Computed values

Compound & Symmetry & System & experimental value & Method & Mean atomic volume [Å^3/atom] \\
\hline
wurtzite GaP & P6$_{3}$mc & uniaxially strained by -0.8% along [0001] & unstrained GaP (F-43m): volume = 20.24 Å³/atom (diffraction) & r2SCAN & 20 \\
AlIn$_{2}$As$_{3}$ & P3m1 & - & - & PET-OMAD-S (machine-learned potential) & 26 \\